crystal  space group  system  functional  remark  result  lab value
FeCoPtNi  Pmmm  under biaxial strain of -1.6% in the (001) plane  PW91  -  net magnetic moment 1.38 μB per atom  unstrained Fe0.25Co0.25Ni0.25Pt0.25 (alloy, Fm-3m): saturation moment per atom 1.464 μB (magnetization isotherm at 50 K)
ReAsF  P-6m2  -  PBE+D3(BJ)  -  lowest optical phonon at the zone centre (negative if imaginary) -272.8 cm⁻¹  -
Pb2AlBiO6  Fm-3m  -  PBE  doubtful: it includes the strain energy of another functional's geometry  formation energy -1.32 eV per atom  -
In2AlAs3  P3m1  -  PBEsol  -  shear modulus (Hill average) 30.16 GPa; Young's modulus (Hill average) 77.64 GPa; elastic constant C11 106.8 GPa; elastic constant C12 40.83 GPa; elastic constant C13 34.19 GPa  -
ordered In0.4Ga0.6P  R3m  -  r2SCAN  -  mean electron effective mass 0.15 electron masses  -
EuZn2Ge2  P4/nmm  -  PBE+U  -  largest spin moment on one atom 6.730 μB  -
Sc2SeTe2  -  2D sheet  PBEsol  -  electron affinity 4.66 eV  -
IrIn  Pm-3m  under biaxial strain of +3% in the (001) plane  PBE  -  density 14.55 g/cm³; mean distance to the nearest neighbour 2.837 Å; shortest distance from Ir to its first shell of neighbours 2.837 Å; longest distance from Ir to its first shell of neighbours 2.837 Å; strain normal to the (001) plane -4.382 %  -
ordered Sc0.6In0.4N  R-3m  under biaxial strain of -2.4% in the (0001) plane  PET-OMAD-S (machine-learned potential)  -  energy relative to the unstrained cell 18.98 meV/atom; mean in-plane stress, positive in tension -11.04 GPa  -
Ba3Cd2Bi3  P-4m2  -  MS2  -  density of states within about 0.2 eV of the Fermi level 0.349 states/eV per atom  -
monoclinic indium monoselenide  -  +1.5% axial strain in the [010] direction  PBE+D3  -  volume 27.1 Å³ per atom  -
ordered Sn0.5Si0.5O2  P-6m2  -  SevenNet-l3i5+D3(BJ) (machine-learned potential)  -  formation energy -1.97 eV per atom  -
HgMnSSe  R3m  -  AM05  doubtful: it relaxed to a cell whose proportions differ from the given one's by over 8%  net magnetic moment 0.67 μB per atom  -
MnP-type iron arsenide  -  under an applied pressure of 20 GPa  PBE  doubtful  density of states within about 0.2 eV of the Fermi level 0.264 states/eV per atom  -
barium triselenide  P-421m  ε = +3% along [100], all other strain components zero  HSE06  -  calculated band gap 1.67 eV  unstrained BaSe3 (P-421m): band gap 1.6 eV (powder, optical absorption edge)
3C-SiC  F-43m  -  PBE  -  formation energy -0.27 eV per atom  formation enthalpy -65.3 kJ/mol (cubic, beta, 298.15 K)